Calculated properties

crystal  space group  case  theory  remark  result  experimental value
CaMg2N2  P-3m1, #164  -  N12  -  theoretical widest gap near the Fermi level 2.085 eV; theoretical gap between filled and empty levels 2.085 eV  band gap = 3.2 eV (trigonal P-3m1, powder, 300 K, diffuse reflectance)
LaY2Cu(110) surface  P4/mmm, #123  thickness t = 7.4 Å  vdW-DF-C09  -  work function 2.31 eV  -
chalcopyrite CuAlSe2  I-42d, #122  Pd_Cu center, 1 in every 16 substituted  r²SCAN  -  substitution energy 0.96 eV  -
Hg3STe2  Imm2  (100) surface, 11.2 Å film  r²SCAN  -  ionization energy 5.27 eV  -
Ni5SnSe2  I4/mmm  sheet, 2 layers  TM  -  density of states within about 0.2 eV of the Fermi level 0.606 states/eV per atom  -
Au5InSn6  P-3m1  Sb substituting for Sn (site 3 of 3), 1 in 18  GGA-PBEsol  -  lattice constant a 4.284 Å; lattice constant c 18.06 Å; mean distance from the doped site to its 6 nearest neighbours 2.868 Å; change in volume per atom 0.297 %  -
Pd9Sn2Bi  P4/mmm, #123  Zn_Sn center, 1 in every 4 substituted  HSE  doubtful: the average over energy may be far from the value at the Fermi level itself, and can even change the other way  density of states within about 0.4 eV of the Fermi level 0.238 states/eV per atom  -
Sr4BiP2  I-42d, #122  Ba_Sr center, 1 in every 16 substituted  GGA-PBEsol  -  density of states within about 0.4 eV of the Fermi level 0.734 states/eV per atom  -